crystal	space group	case	functional	remark	result	experimental value
tetragonal CoPtNi3Al5	I4mm, tetragonal	-1.5% equibiaxial strain in (001)	DFT (PBEsol)	-	V/N 12 A^3/atom	-
monoclinic Pt4MgGa5	Cm, monoclinic	uniaxial [001] strain of -1%	HSEsol	-	computed energy gap 0.0 eV	-
HgZn6S7	R3m	-	PET-MAD-S 1.6 (machine-learned potential)	-	bulk modulus B_0 71 GPa	-
rhombohedral ordered Sn0.25Ge0.75S0.5Te0.5	R-3m, rhombohedral	-	DFT (PBEsol)	-	E_form -0.2 eV/atom	-
monoclinic Rb2PdSSe	C2/m, monoclinic	ordering with C2/m symmetry, 50% of pairs unlike	DFT (PBEsol)	-	V/N 27 A^3/atom	-
tetragonal MgLi2SnS4	P-42m, tetragonal	-	PET-OMAD-S (machine-learned potential)	-	E_form -1.1 eV/atom	-
rhombohedral ordered Ge2.5Si2.5C2	R3m, rhombohedral	-	MACE-MPA-0 (machine-learned potential)	without LO-TO splitting	highest-frequency Γ mode without LO–TO splitting 787 cm⁻¹	-
tetragonal UCo2Ni2In	P-4m2, tetragonal	-	hybrid DFT (HSE06)	doubtful: it includes the strain energy of another functional's geometry	total energy with respect to the Imm2-ordered phase -7.177 meV per atom	-
orthorhombic ordered In0.875Al0.125Sb	Amm2, orthorhombic	uniaxial [010] strain of -1%	r2SCAN0	-	V/N 33 A^3/atom	-
spinel ZnGa2O4	Fd-3m, cubic	uniaxial [001] strain of +0.8%	hybrid DFT (HSE06)	-	conduction-band effective mass 0.27 m0	-
tetragonal LuNbO4	I41/amd, tetragonal	-	N12	-	E_form -3.0 eV/atom	-
312 MAX phase Hf3SnC2	-	-	DFT (r2SCAN)	-	average DOS within approximately ±0.4 eV of the Fermi level 0.240 states/eV per atom	-
X2-Y2SiO5	-	+1.5% (010) biaxial strain, out-of-plane dimension fixed	DFT (LDA)	-	computed smallest direct gap 4.669 eV	unstrained Y2SiO5 (C2/c): optical gap = 6.69 eV (8 K)
rhombohedral H6SeSBr2	R3m, rhombohedral	-	sX-LDA	-	computed energy gap 4.9 eV	-
Ce3Pt4Ge2Si2	Immm	-	MS-B86bl	-	largest local magnetic moment (spin contribution) 0.639 Bohr magnetons	-
TiNiCu4Al2	Pmmm	-	EAM (force field)	without LO-TO splitting	highest-frequency Γ mode without LO–TO splitting 305 cm⁻¹	-
ScTaC2	Pmmn	-3% uniaxial strain along [100]	SevenNet-0 (machine-learned potential)	-	V/N 12 A^3/atom	-
rhombohedral BaAu4Sb2	R-3m, rhombohedral	constrained to the SrAu4Sb2 lattice	BEEF-vdW	-	average DOS within approximately ±0.2 eV of the Fermi level 0.240 states/eV per atom	-
Zn3Cd3SSe5	P3m1	-	DFT (r2SCAN)	-	ρ 5.278 g/cm³; mean nearest-neighbour distance 2.502 Å; lattice parameter along the a axis 4.119 Å; lattice parameter c 20.57 Å; Zn-site bond length averaged over the 4 nearest neighbours 2.470 Å	-
Mg2HfGeO6	R3	R3 order with 23% unlike pairs	AM05	doubtful: it includes the strain energy of another functional's geometry	E_form -2.5 eV/atom	-
Gd2Co2B3C	P1	-	HSEsol	-	computed energy gap 0.0 eV	-
1T-NbS2	-	uniaxial [0001] strain of -1%	HSE06+D3(BJ)	-	average DOS within approximately ±0.2 eV of the Fermi level 0.463 states/eV per atom; mean carrier speed at the Fermi energy 6.225 10⁵ m/s	-
monoclinic C4H10N4O2	P21/c, monoclinic	shear strain of +3.6% between the [010] and [001] directions	SCAN0	-	computed smallest direct gap 6.806 eV	-
tetragonal PbBiSe2F	P4/nmm, tetragonal	-	DFT (PBEsol)	-	absorption index k at 193 nm 1.698	-